Simulation summary

Fe₂Co₃MnNi₂ (space group Pmmm, #47) by DFT (LDA) (remark: doubtful: it includes the strain energy of another functional's geometry) → formation energy 0.07 eV atom⁻¹
cristobalite-type GeO₂ (space group P4₁2₁2, #92) by PBE+D3(BJ) → formation energy -1.59 eV atom⁻¹; vs measured: GeO2 (phase not stated): formation enthalpy = -551 kJ/mol (298 K)
ordered ScIn₀.₅Al₀.₅O₃ (space group P-6m2, #187) by MACE-MPA-0 (machine-learned potential) → formation energy -2.96 eV atom⁻¹
ordered HgS₀.₅Se₀.₅ (space group P-4m2, #115) by DFT-PBE (remark: doubtful) → formation energy -0.21 eV atom⁻¹
WTi₂ZrN₄ (space group P2/m, #10) by DFT-PBEsol → formation energy -1.48 eV atom⁻¹
YMn2Ge2C (space group P4/mmm) by MACE-MPA-0 (machine-learned potential) → formation energy -0.41 eV atom⁻¹
WNbSi₄ (space group Cmme, #67) by DFT (r2SCAN) → formation energy -0.37 eV atom⁻¹
Hf₃Co₂PtPb₃ (space group P-6, #174) by DFT-PBE → formation energy -0.22 eV atom⁻¹
ordered Ti₀.₅Hf₀.₅Se₂ (space group P-6m2, #187) by PET-OMat-S (machine-learned potential) (remark: doubtful: it includes the strain energy of another functional's geometry) → formation energy -1.04 eV atom⁻¹
AgH₄BiO₄ (space group P2/m, #10) by LAK (remark: doubtful: it includes the strain energy of another functional's geometry) → formation energy -0.98 eV atom⁻¹
2H-TaS₂ by DFT (LDA) (remark: doubtful: it includes the strain energy of another functional's geometry) → formation energy -1.24 eV atom⁻¹; vs measured: formation enthalpy = -354 kJ/mol (powder, Kubaschewski's thermochemical tables)
Bi₂RuFeO₆ (space group Pmm2, #25) by AM05 (remark: doubtful: it includes the strain energy of another functional's geometry) → formation energy -0.98 eV atom⁻¹
NaBiRu₂O₆ (space group P4/mmm, #123) by DFT (r2SCAN) → formation energy -1.20 eV atom⁻¹
tetragonal SiS₂ (space group I-42d, #122) by PET-MAD-S 1.6 (machine-learned potential) (remark: doubtful: it includes the strain energy of another functional's geometry) → formation energy -0.76 eV atom⁻¹; vs measured: SiS2 (Ibam): formation enthalpy = -250.6 kJ/mol, or -0.8658 eV/atom (298 K)
GdCoSn₄ (space group Pmma, #51) by PBE+U → formation energy -0.15 eV atom⁻¹
Zn2GaAl3O8 (space group Cm) by DFT (LDA) → formation energy -2.56 eV atom⁻¹